PBEsol0 gives orthorhombic Ta2O5 in #59 a computed smallest direct gap of 4.788 eV. When Ta2O5 (Amm2) is measured, the band gap is 4.0 eV (powder, diffuse reflectance).
GGA-PBE predicts that trigonal Hf2GeO6 in #164 (on the lattice of Hf2ZrO6) has a computed smallest direct gap of 2.017 eV.